crystal & symmetry & case & experimental value & method & remark & result \\
\hline
TaNbP$_2$O$_{10}$ & P4mm & - & - & PBEsol & - & ε$_s$ 12 \\
Sn$_2$SSe & Amm2 & sheet, 2 layers & - & LDA & doubtful & direction-averaged hole mass m$_h$ (harmonic mean) 0.102 mₑ \\
Li$_5$Al$_4$(11-20) slab & P-3m1 & 8.9 Å film & - & PBE & - & average nearest-neighbor distance 2.705 angstrom; extent of the slab's atomic coordinates along the surface normal 7.423 angstrom; minimum distance between any two atoms 2.638 angstrom \\
Li$_{15}$Si$_4$ & I-43d & neutral Li vacancy (13-fold site), 38-atom cell & - & PBE & doubtful & electronic density of states near the Fermi level (within about 0.4 eV) 0.299 states/eV per atom \\
cesium aluminum bromide & Pnma & neutral Br self-interstitial, 24-atom cell & - & PBE & - & largest displacement of a host atom 1.301 angstrom \\
CrB-type CaSi & Cmcm & (100) surface, 4.5 Å film & - & PBEsol & - & electronic density of states near the Fermi level (within about 0.2 eV) 1.173 states/eV per atom \\
trigonal tellurium(0001) slab & P3$_1$21 & 17.9 Å film & - & PBE & doubtful & average nearest-neighbor distance 2.952 angstrom; minimum distance between any two atoms 2.907 angstrom \\
PbTe & Fm-3m & (110) surface, 13.5 Å film & bulk PbTe (rocksalt, Fm-3m): smallest direct gap 0.32 eV (300 K, direct) & HSE06 & - & theoretical E$_g$ (direct) 1.202 eV \\
Mg$_2$CdZnO$_4$(11-20) slab & P3m1 & 4.9 Å film & - & PBE & doubtful: it includes the strain energy of another functional's geometry & surface energy 1.2 J/m2 \\
Ge$_3$Si$_3$N$_8$ & R3 & neutral Si vacancy, 28-atom cell, from the pure elements & - & LDA & doubtful: it includes the strain energy of another functional's geometry & defect formation enthalpy ΔH$_f$ 10.6 eV \\
manganese metatitanate & R3c & - & MnTiO3 (R-3): volume 10.89 Å³/atom (diffraction) & r2SCAN & not the ground state & average volume per atom 11 Å³ per atom \\
Li$_2$CdGeO$_4$ & C222$_1$ & - & - & PBE+D3 & - & formation enthalpy -1.8 eV per atom \\
YAlN$_2$(11-20) slab & R3m & 5.1 Å film & - & PBE & - & E$_{vac}$ − E$_{CBM}$ 2.6 eV \\
BaEuSi$_4$ & P-3m1 & neutral Ba vacancy, 24-atom cell & - & PBE & - & mean outward relaxation of the nearest neighbours around the defect -0.046 angstrom; largest displacement of a host atom 0.048 angstrom \\
Mg$_2$PCl(11-20) slab & P3m1 & 7.9 Å film & - & PBEsol & - & E$_{vac}$ − E$_{CBM}$ 3.6 eV \\
PtNiSi$_2$(110) slab & P4mm & 4.6 Å film & - & MACE-MPA-0 (machine-learned potential) & - & surface energy 0.8 J/m2 \\